Q: What does r2SCAN give for Pd6MnCoPt2Ni14 (space group Fmm2)?
A: The average volume per atom is 12 Å³/atom.

Task: estimate the MACE-MPA-0 (machine-learned potential) result for SnO₂ (tin dioxide) (space group C2/m).
Answer: average volume per atom 13 Å³/atom
In the lab, SnO2 (P42/mnm) shows a volume of 11.92 Å³/atom (diffraction).

Task: estimate the PBEsol result for Ba₂NiO₄ (space group Fmmm).
Answer: average volume per atom 14 Å³/atom

Task: estimate the PBEsol result for Ag₇Au₂PdSn₂ (space group Cm).
Answer: average volume per atom 17 Å³/atom

Q: What does r2SCAN give for ordered Sr₀.₇₅Ca₀.₂₅ZrO₃ (space group Pm)?
A: The average volume per atom is 14 Å³/atom.

Q: What does PBEsol give for InTeTl (space group Cmc2₁)?
A: The average volume per atom is 32 Å³/atom.

Task: estimate the PET-MAD-S 1.6 (machine-learned potential) result for ordered YTe₀.₅S₀.₅ (space group P6₃/mmc).
Answer: average volume per atom 25 Å³/atom

Task: estimate the PBEsol result for Cu₂Pt (space group P3̄m1).
Answer: average volume per atom 13 Å³/atom

Task: estimate the r2SCAN result for AlAuTa₂ (space group P4mm).
Answer: average volume per atom 17 Å³/atom

Q: What does r2SCAN give for ordered In₀.₁Ga₀.₅Al₀.₄P₀.₆Sb₀.₄ (space group Cm)?
A: The average volume per atom is 24 Å³/atom.

Task: estimate the PET-OMat-S (machine-learned potential) result for Al₃CuY₂ (space group P3m1).
Answer: average volume per atom 21 Å³/atom

Q: What does r2SCAN+D3(BJ)-ATM give for MoAl (space group Fd-3m)?
A: The average volume per atom is 15 Å³/atom.

Q: What does PET-OMat-S (machine-learned potential) give for BaFe2Ga5 (space group C2/m)?
A: The average volume per atom is 20 Å³/atom.

Q: What does r2SCAN give for CrRh₃ (space group Pm3̄m)?
A: The average volume per atom is 14 Å³/atom.

Task: estimate the r2SCAN result for ordered Sn₀.₅Ge₀.₅ (space group P2₁).
Answer: average volume per atom 26 Å³/atom

Q: What does r2SCAN give for ordered Hf₁.₅Ti₀.₅Ni₂GaBi (space group C2)?
A: The average volume per atom is 18 Å³/atom.